DFT (r2SCAN) gives Sc₅O₇ (scandium oxide) (space group C2/m) a G-modulus of 94 GPa and a modulus of elasticity of 242 GPa.

r2SCAN+rVV10 gives AcInGa (space group P63mc) a theoretical band-gap energy of 0.00 eV.

hybrid DFT (HSE06) gives TbY₃O₆ (terbium yttrium oxide) (space group Ia3̄) (remark: 4f moments left out) a magnetic moment per atom of 0.00 μB/atom.

phonons at Γ and the response to a field (r2SCAN) gives Sn₂GeTe₃ (space group P3m1) (temperature: 600, bands: hse06, carriers: electrons, doping: 19) an εs (AMSET input) of 122.4 and an effective polar optical phonon energy ħω_po of 16 meV.

DFT (r2SCAN) predicts that Y₂O(TeO₃)₂ (space group P4₂/ncm) has a G-modulus of 48 GPa and a modulus of elasticity of 125 GPa.

DFT (r2SCAN) gives LaNiO3 (space group R-3c) a magnetic moment per atom of 0.20 μB/atom.

DFT (r2SCAN) predicts that Ba₂PdO₂F₂ (space group I4/mmm) has a K0 of 90 GPa.

DFT (r2SCAN) gives Cs₃KRe₂N₆ (cesium potassium rhenium nitride) (space group Aem2) a r2SCAN-calculated ε_inf of 4.24.

DFT (r2SCAN) gives HfTa9Nb2C6 (space group P31m) a ρ(300 K) for 8 nm × 8 nm wire from r2SCAN of 59.1 uOhm cm.

DFT (r2SCAN) predicts that intermetallic Y₅Ir₂Bi (space group I4/mcm) has a charge-current spin polarization Pj (majority spin positive) of 0.00 %, a minimum plasma frequency over all directions of 2.11 eV, a maximum directional plasma frequency ωp,max of 2.26 eV, a bulk resistivity times mean free path, ρ0λ of 25.5 10⁻¹⁶ Ω m², a ρλ along the best axis of 25.0 10⁻¹⁶ Ω m² and a ρλ along the worst axis of 26.8 10⁻¹⁶ Ω m².

DFT (r2SCAN) gives GeSi₂O₆ (space group P3₂) a high-frequency relative permittivity of 2.55, a lowest optical phonon frequency at Γ of 88 cm^-1 and a highest zone-centre phonon wavenumber with the longitudinal-optical (LO) correction of 1188 cm^-1.

HSE06 with spin-orbit coupling where it matters, over all directions predicts that Li₄YZnP₃ (lithium yttrium zinc phosphide) (space group R3m) has a me* of 0.45 mₑ.

DFT (r2SCAN) gives alpha-TeO2 (space group P41212) a Raman efficiency of the most intense line above 50 cm⁻¹ of 1335.7 10⁻⁹ per cm and steradian, a differential Raman cross-section per unit volume summed over all non-LO lines above 50 cm⁻¹ of 4652.3 10⁻⁹ per cm and steradian, a fraction of the total integrated Raman intensity in the strongest peak of 29 % and an ω_max(Γ) without LO-TO splitting of 780 cm^-1. Measurements on it find a highest zone-centre phonon of 784 cm⁻¹ (alpha-TeO2 tetragonal, single crystal, polarized Raman).

r2SCAN, with independent particles predicts that Sr3In4Ga2As6 (space group C2/c) has a k_film(365 nm) of 2.59 and a thin-film refractive index (n) at λ = 365 nm of 3.86.

r2SCAN+rVV10 gives the (001) face of Tm₃S₄ (thulium sulfide) (space group Pmmm) an electron work function of 3.56 eV.

DFT (r2SCAN) predicts that Ti₄Be₅Si₃ (titanium beryllium silicide) (space group P2/m) has an energy relative to competing phases of 40 meV/atom and a D(EF) of 0.41 per eV per atom.

DFT (r2SCAN) gives ScGe₃Te₆ (0001) (space group P312) an electron work function of 5.28 eV.

DFT (r2SCAN) predicts that Sc₂MgC₄ (scandium magnesium carbide) (space group P2/m) has an E_form of -0.21 eV/atom.

DFT (PBEsol) predicts that Mg₅Sn₃(CN₂)₂N₆ (space group R3̄m) has a volumetric mass density of 4.86 g/cc and an energy relative to competing phases of 28 meV/atom.

r2SCAN+U predicts that BaBiFeTiO₆ (space group Pmc2₁) has a volumetric mass density of 6.96 g/cc and an energy relative to competing phases of 21 meV/atom.

r2SCAN, without spin-orbit coupling, averaged at 300 K, over all directions gives ScCrS₃ (scandium chromium sulfide) (space group P6₃22) a ⟨mh*⟩ of 0.91 mₑ.

DFT (r2SCAN) predicts that K₂Cu₃(SeO₃)₄ (space group P1̄) has a K0 of 21 GPa.

DFT (r2SCAN) predicts that TmCr₆GaGe₅ (thulium chromium gallium germanide) (space group Pm) (remark: 4f moments left out) has a largest site-resolved magnetic moment of 2.80 Bohr magnetons, a saturation magnetization of 0.00 T, an absolute DOS spin polarization at EF of 0.00 % and a min(E_non-FM) − EFM of -239 meV per magnetic atom.

Boltzmann equation in PET-MAD, on a structure that the potential relaxed and DFT didn't gives SnSi₄ (tin silicide) (space group R3̄m) (temperature: 300) an average lattice thermal conductivity at room temperature from the Boltzmann transport equation with a machine-learned potential of 30.09 W/m·K, a MLIP-BTE lattice thermal conductivity κL in the best-conducting direction at room temperature of 39.33 W/m·K, a Boltzmann-transport lattice thermal conductivity κl along the poorest-conducting direction at room temperature from a machine-learned force field of 11.61 W/m·K, a ratio of largest to smallest principal lattice thermal conductivity at room temperature from the phonon Boltzmann equation with a machine-learnt potential of 3.39, a κL,avg (300 K, isotopically pure, BTE, MLIP) of 32.65 W/m·K and a mean relative phonon linewidth at room temperature (BTE, machine-learning potential) of 0.36 %.

DFT (r2SCAN) predicts that ZnGa₂GeN₄ (space group Pmc2₁) has a G-modulus of 109 GPa and a modulus of elasticity of 274 GPa.

DFT (r2SCAN) predicts that LuHfTaO₃ (lutetium hafnium tantalum oxide) (space group P6̄) has a G-modulus of 123 GPa and a modulus of elasticity of 311 GPa.

r2SCAN+rVV10 predicts that BaZnSb₂ (barium zinc antimonide) (space group I4/mmm) has a magnetic moment per atom of 0.00 μB/atom.

DFT (r2SCAN) predicts that Fe₅SiB₂ (102) (space group I4/mcm) has an electron work function of 4.67 eV.

hybrid DFT (HSE06) gives KBeCl₂F (space group Pnma) a theoretical band-gap energy of 6.75 eV.

rev-vdW-DF2 gives LiMoOCl₂F₃ (space group P1̄) a volumetric mass density of 2.90 g/cc.

DFT (r2SCAN) gives aluminum tantalate (space group P2/c) an E_form of -3.20 eV/atom.

optB88-vdW predicts that AcTa₂O₆ (actinium tantalum oxide) (space group P4/mmm) has a cell volume per atom of 14.4 Å³ per atom.